First-principles data

r2SCAN gives tetragonal Ga8CoEr2 [P4/mmm] a bulk modulus B0 of 89 GPa.
r2SCAN gives orthorhombic PtNiLa2 [Amm2] a D(EF) of 0.76 per eV per atom.
r2SCAN predicts that rhombohedral Al3MgLa2 [R-3m] has a magnitude of the Mg quadrupole coupling constant of 0.337 MHz, a highest-frequency Mg NQR line of 0.101 MHz, an electric field gradient Vzz at Al of 1.72 ×10²¹ V/m², a ηQ(Al) of 0.60, a magnitude of the Al quadrupole coupling constant of 6.09 MHz and a highest-frequency Al NQR line of 1.72 MHz.
r2SCAN gives orthorhombic ZnIrSc [Cmcm] (remark: metallic, and in good metals electrons carry most of the heat) a K/G of 2.62, a speed of longitudinal sound waves of 4.64 km s⁻¹, a S-wave velocity VS of 2.33 km s⁻¹, an average sound velocity of 2.62 km s⁻¹, a Debye characteristic temperature of 305 K and a lower limit of lattice thermal conductivity of 0.79 W/(m K).
r2SCAN predicts that Rb3PuNb2O8 [P-3m1] has a ΔHf of -2.75 eV/atom.
r2SCAN gives monoclinic Al2Au2Ba [C2/c] an Au–Al nearest-neighbor distance of 2.50 Å and a Ba–Au nearest-neighbor distance of 3.44 Å.
HSE06 gives tetragonal YSr2NaF8 [I-4m2] a computed band gap of 8.98 eV.
r2SCAN+rVV10 predicts that triclinic C11H10ClNO2S [P-1] has a K/G of 2.22, a speed of longitudinal sound waves of 3.47 km s⁻¹, a S-wave velocity VS of 1.84 km s⁻¹, an average sound velocity of 2.06 km s⁻¹, a Debye characteristic temperature of 278 K and a lower limit of lattice thermal conductivity of 0.82 W/(m K).
Experimentally, CuSeO4 (Pnma) has an ordered moment of 0.9 μB (for Cu, 7.2 K). HSE06 gives orthorhombic CuSeO4 (copper selenate) [Pnma] a magnitude of the largest Cu magnetic moment within atomic spheres of 0.79 Bohr magnetons.
As measured, In2SrP2 (P63/mmc) has a volume of 25.86 Å³/atom (90 K, diffraction). r2SCAN+rVV10 predicts that hexagonal In2SrP2 [P63/mmc] has a mean atomic volume of 26.1 A^3/atom.
r2SCAN gives Ca6CuGa5 [Cmmm] a bare Drude plasma energy of 5.24 eV, a minimum unscreened plasma energy over polarizations of 5.04 eV, an energy of the lowest plasmon mode of 11.38 eV, a Q_LSP (−ε′/ε″) at 633 nm of 0.79, a total solar absorptance of an opaque surface of 31 % and a T_vis of a 10 nm film of 39 %.
r2SCAN predicts that Zr5Co2Cu [I4/mcm] has a Bader volume averaged over Zr sites of 16.6 Å³, a Bader volume averaged over Co sites of 20.5 Å³ and a Bader volume averaged over Cu sites of 22.5 Å³.
r2SCAN predicts that rhombohedral InScO3 [R-3] has a magnitude of the In quadrupole coupling constant of 77.6 MHz, a highest-frequency In NQR line of 12.9 MHz, an electric field gradient Vzz at O of -4.05 ×10²¹ V/m², a ηQ(O) of 0.81, a magnitude of the O quadrupole coupling constant of 2.51 MHz and a highest-frequency O NQR line of 0.684 MHz.
r2SCAN predicts that triclinic CsHP2O6 [P-1] has a H–O nearest-neighbor distance of 1.05 Å, a P–O nearest-neighbor distance of 1.47 Å and a Cs–O nearest-neighbor distance of 3.06 Å.
r2SCAN+U predicts that tetragonal FeMgSi4O10 [P4/ncc] has a conduction-band density-of-states effective mass of 11 m0, an effective density of states at the conduction band edge at 300 K of 9.5e+20 cm^-3, a splitting between the lowest CB and the next like-spin CB of 0.00 eV, an E_CBM(opposite spin) − E_CBM of 0.05 eV, a mh* (DOS) of 18 m0 and a valence band effective density of states Nv at 300 K of 1.9e+21 cm^-3.
As measured, Ca2Ta2O7 (Fd-3m) has a volume of 12.67 Å³/atom (diffraction). r2SCAN gives monoclinic Ca2Ta2O7 (calcium pyrotantalate) [P21] a mean atomic volume of 12.8 A^3/atom.